Crystal; Symmetry; Case; Theory; Result; measured
In3AlP2As2; R3m; -; DFT-PBE; "a 4.212 Å; c-axis length 41.30 Å"; -
Gd2O2Se; P-3m1; F substituting for O, 16.7% F; DFT-PBEsol; "a 3.885 Å; c-axis length 6.802 Å; mean distance between the dopant and its 4 nearest neighbours 2.414 Å; volume change per atom 1.558 %"; -
HfZrO4; Cmmm; -; DFT-PBE; "a 6.903 Å; lattice parameter b 6.920 Å; c-axis length 3.248 Å; density ρ 7.144 g cm⁻³; mean nearest-neighbour (NN) spacing 2.108 Å; smallest interatomic separation 2.108 Å"; -
Mg2ZnO3; P-6m2; Ga(Zn) defect, 1 out of 6; DFT-r2SCAN; "a 3.485 Å; c-axis length 12.76 Å; mean distance between the dopant and its 5 nearest neighbours 1.975 Å; volume change per atom 0.867 %"; -
Pd3Li; Pm-3m; As substituting for Li, 1 in 8; DFT-PBE; "a 3.895 Å; mean distance between the dopant and its 12 nearest neighbours 2.763 Å; volume change per atom 0.739 %"; -
HfZrN2Cl2; -; In(Zr) defect in a sheet, 1 out of 4; DFT-PBEsol; "a 3.567 Å; geometric thickness (center to center of the outermost atoms) 6.289 Å; mean distance between the dopant and its 4 nearest neighbours 2.307 Å; relative change in area per atom -0.129 %"; -
TaNbCN; Imm2; -; DFT-PBE; "a 3.006 Å; lattice parameter b 11.50 Å; c-axis length 5.205 Å; density ρ 11.07 g cm⁻³; mean nearest-neighbour (NN) spacing 2.244 Å; smallest interatomic separation 2.233 Å"; -
MnCo4Ni3; P-4m2; -; DFT-PBEsol; "a 3.489 Å; c-axis length 6.943 Å"; -
Mo4Ag; Fmmm; -; DFT-PBE; "a 3.175 Å; lattice parameter b 4.425 Å; c-axis length 23.01 Å; density ρ 10.10 g cm⁻³; mean nearest-neighbour (NN) spacing 2.718 Å; smallest interatomic separation 2.716 Å"; -
HfZrC2; P4/mmm; O substituting for C (next to 2 Hf and 4 Zr), 12.5% O; DFT-r2SCAN; "a 3.292 Å; c-axis length 4.663 Å; mean distance between the dopant and its 6 nearest neighbours 2.365 Å; volume change per atom -0.972 %"; -
MoSSe; P-3m1; N substituting for S, 1 in 8; PBE+D3(BJ); "a 3.201 Å; c-axis length 12.37 Å; mean distance between the dopant and its 3 nearest neighbours 1.996 Å; volume change per atom -1.127 %"; -
HfSSe; P3m1; -; PBE+D3(BJ); "a 3.660 Å; c-axis length 5.912 Å; density ρ 7.009 g cm⁻³; mean nearest-neighbour (NN) spacing 2.583 Å; mean interlayer d-spacing 5.912 Å"; -
Ti4C3N; Pm-3m; Bi(Ti) defect (next to 4 C and 2 N), 1 out of 16; DFT-PBEsol; "a 4.330 Å; mean distance between the dopant and its 6 nearest neighbours 2.291 Å; volume change per atom 4.262 %"; -
ordered Ge0.1Si0.9; R3m; As(Si) defect (site 8 of 9), 2.78% As substitution; DFT-PBEsol; "a 3.866 Å; c-axis length 47.03 Å; mean distance between the dopant and its 4 nearest neighbours 2.430 Å; volume change per atom 0.029 %"; -
Pb3Sn; P6_3/mmc; -; DFT-PBEsol; "a 6.976 Å; c-axis length 5.501 Å; density ρ 10.60 g cm⁻³; mean nearest-neighbour (NN) spacing 3.393 Å; smallest interatomic separation 3.393 Å"; -
ZrVAs2Cl2; Pm; -; PBE+D3(BJ); "a 6.019 Å; lattice parameter b 3.449 Å; c-axis length 6.037 Å; density ρ 4.809 g cm⁻³; mean nearest-neighbour (NN) spacing 2.496 Å; lattice parameter β (conventional cell) 90.79 °"; -
B2NP; -; (11-20) slab, ≈7-Å-thick layer, indices in the ordered crystal's lattice basis; DFT-PBEsol; "a 5.010 Å; lattice parameter b 5.089 Å; mean nearest-neighbour (NN) spacing 1.631 Å; geometric thickness (center to center of the outermost atoms) 6.609 Å"; -
Ba2LaTaO6; R-3; -; DFT-PBE; "a 6.195 Å; c-axis length 14.92 Å"; -
CdAs2O6; P-31m; -; DFT-PBEsol; "a 4.881 Å; c-axis length 4.874 Å"; a = 4.827, c = 4.866 Å (293 K, diffraction)
TiNbO4; Cmmm; -; DFT-r2SCAN; "a 6.636 Å; lattice parameter b 6.772 Å; c-axis length 2.972 Å; density ρ 5.091 g cm⁻³; mean nearest-neighbour (NN) spacing 1.987 Å; smallest interatomic separation 1.978 Å"; -
HfSnSi2O8; I-4m2; -; DFT-PBE; "a 6.608 Å; c-axis length 6.055 Å"; -
SrF2; Pnma; O substituting for F (3-fold site), 1 in 16; DFT-PBEsol; "a 6.277 Å; lattice parameter b 3.754 Å; c-axis length 7.428 Å; mean distance between the dopant and its 3 nearest neighbours 2.665 Å; volume change per atom 0.352 %"; -
Sb2Te3; Pnma; -; PBE+D3(BJ); "a 12.45 Å; lattice parameter b 4.209 Å; c-axis length 12.00 Å; density ρ 6.617 g cm⁻³; mean nearest-neighbour (NN) spacing 2.902 Å; mean interlayer d-spacing 6.225 Å"; Sb2Te3 (R-3m): density 6.52 g/cm³
antifluorite Mg2Ge; Fm-3m; Sn substituting for Ge, 1 in 8; DFT-r2SCAN; "a 6.405 Å; mean distance between the dopant and its 8 nearest neighbours 2.836 Å; volume change per atom 2.471 %"; -
ordered Ta0.5Nb0.5N; P-3m1; -; DFT-PBEsol; "a 2.899 Å; c-axis length 5.831 Å; density ρ 11.81 g cm⁻³; mean nearest-neighbour (NN) spacing 2.212 Å; smallest interatomic separation 2.205 Å"; -
Na3SbO4; P2/c; -; DFT-r2SCAN; "a 5.764 Å; lattice parameter b 6.558 Å; c-axis length 5.420 Å; lattice parameter β (conventional cell) 109.4 °"; a = 5.795, b = 6.595, c = 5.418 Å (diffraction, on the paper's own axes)
Ru2Br3I3; Amm2; Te substituting for I (site 2 of 2), 8.33% Te; PBE+D3(BJ); "a 6.000 Å; lattice parameter b 11.46 Å; c-axis length 6.640 Å; mean distance between the dopant and its 2 nearest neighbours 2.525 Å; volume change per atom -0.577 %"; -
ordered Sn0.5Si0.5O2; Cmmm; -; DFT-PBE; "a 6.326 Å; lattice parameter b 6.503 Å; c-axis length 2.976 Å; density ρ 5.719 g cm⁻³; mean nearest-neighbour (NN) spacing 1.853 Å; smallest interatomic separation 1.776 Å"; -
Au3AgIn; P3m1; -; DFT-PBE; "a 4.601 Å; c-axis length 5.736 Å"; -
C; Fmmm; -; r2SCAN+rVV10; "a 2.456 Å; lattice parameter b 4.251 Å; c-axis length 6.759 Å"; a = 2.456, b = 4.254, c = 6.696 Å (diffraction, on the paper's own axes)
Pd; Fm-3m; -; DFT-PBE; "a 3.941 Å; density ρ 11.55 g cm⁻³; mean nearest-neighbour (NN) spacing 2.787 Å; average nearest-neighbor distance around Pd (CN = 12) 2.787 Å"; a = 3.89 Å (fcc, 298 K), density 12 g/cm³ (at STP)
SnSiTe; P4/nmm; P(Te) defect, 1 out of 8; r2SCAN+rVV10; "a 3.695 Å; c-axis length 10.75 Å; mean distance between the dopant and its 4 nearest neighbours 2.713 Å; volume change per atom -2.131 %"; -